Calculated properties

When ScGe2(100) (Cmcm) (5.8 Å film) is calculated with DFT-HSE06, the theoretical VBM–CBM gap is 0.00 eV. When bulk ScGe2 (Cmcm) is measured, the band gap is 0 eV (a metal, no gap).